At the EV93 level, monoclinic Cu2GeS3 (Cc) (+0.5% (010) biaxial strain) shows a computed band gap of 0.43 eV. Measurements on unstrained Cu2GeS3 (Cc) find a band gap of 1.59 eV (exciton photoluminescence).
At the revPBE0 level, Sr2ZrTiO6 (C2/m) shows a computed band gap of 4.96 eV.
At the DFT (r2SCAN) level, monoclinic Sc2AsS (C2/m) shows a computed band gap of 0.00 eV.
At the HSEsol level, hexagonal V3N (P6322) (lattice fixed to that of W3N) shows a computed band gap of 0.00 eV. In the lab, unstrained V3N (phase not stated) shows a band gap of 0 eV (metallic, no gap).
At the HSE03 level, tetragonal CaPtGeSi2 (I4mm) shows a computed band gap of 0.00 eV.
At the hybrid DFT (HSE06) level, tetragonal Ta3MoV2C6 (P4mm) shows a computed band gap of 0.00 eV.
At the AM05 level, WGe5C6 (C222) (at 12 GPa) shows a computed band gap of 0.00 eV.
According to DFT (r2SCAN), tetragonal MgSn2ZnSe4 (P-42m) has a computed band gap of 0.19 eV.
According to HSEsol, cubic Ba2AlNbO6 (Fm-3m) has a computed band gap of 4.62 eV.
At the B3LYP level, Al5As4Sb (I-4m2) shows a computed band gap of 2.43 eV.
At the hybrid DFT (HSE06) level, SnPb3F4Br4 (Cm) (+1.6% uniaxial strain along [010]) shows a computed band gap of 3.32 eV.
At the PBEsol+DMFT level, tetragonal TaVWRu (P4mm) shows a computed band gap of 0.00 eV.
At the vdW-DF2 level, monoclinic CoAsS4 (C2/m) (remark: doubtful: the gap is so narrow that the bands may be crossed or inverted) shows a computed band gap of 0.07 eV.
According to r2SCAN+D4, Ga2Te5 (I4/m) (+1.2% uniaxial strain along [001]) has a computed band gap of 1.28 eV. In experiments on Ga2Te5 (I4/m), the smallest direct gap is 1.36 eV (film, optical absorption corrected for scattering).
At the DFT (r2SCAN) level, cubic RhSn2 (Fm-3m) (lattice fixed to that of PtSn2) shows a computed band gap of 0.00 eV. Experimentally, unstrained RhSn2 (C16, I4/mcm) has a band gap of 0 eV (a metal, no gap).
According to r2SCAN+rVV10+SOC, tetragonal HfSb2 (P4/nmm) (strained +2.25% in shear between [110] and [001]) has a computed band gap of 0.00 eV.